Computed values

When rhombohedral V3TiO6 (R3) is calculated with HSE, the largest atomic spin magnetic moment is 2.115 Bohr magnetons and the excess enthalpy over a mechanical mixture of R-3c V2O3 and R-3c Ti2O3 is -27.18 meV/atom.
We ran HSE on α-quartz germanium oxide (-1.6% uniaxial strain along [1-100]) and found that its computed energy gap is 5.48 eV. In experiments on unstrained GeO2 (hexagonal, quartz type, P3121), the band gap is 6.6 eV.
We ran GGA-PBEsol on tetragonal PdBa2H4 (I4/mmm) (remark: without LO-TO splitting) and found that its highest phonon wavenumber at q = 0 (without LO–TO splitting) is 1728 cm^-1.
When trigonal Mo2VS3Se3 (P3m1) is calculated with rVV10 (remark: doubtful), the magnetization M is 0.07 μB per atom.
When Sc2AlN3 (Immm) is calculated with PET-MAD-S 1.6 (machine-learned potential), the mean atomic volume is 10.3 Å³ per atom.
When Mg3ZnO4 (R-3m) (+0.8% uniaxial strain along [1-100]) is calculated with GGA-PBEsol, the lowest optical phonon frequency at Γ (imaginary shown as negative) is 121.4 cm^-1, the lattice thermal conductivity at room temperature, averaged over x, y and z is 10.74 W/(m·K), the phonon thermal conductivity perpendicular to the c-axis at room temperature is 13.40 W/(m·K), the c-axis κ_lat at room temperature is 5.431 W/(m·K) and the Tr(κL)/3 at room temperature with zero isotopic mass variance is 11.18 W/(m·K).
We ran rVV10 on rhombohedral tantalum diselenide (R-3m) and found that its mean atomic volume is 23.2 Å³ per atom. As measured, TaSe2 (P63/mmc) has a volume of 21.67 Å³/atom (diffraction).
We ran HSE on trigonal strontium nitride hydride (P-3m1) (on the lattice of Ba2NH) and found that its computed energy gap is 2.41 eV.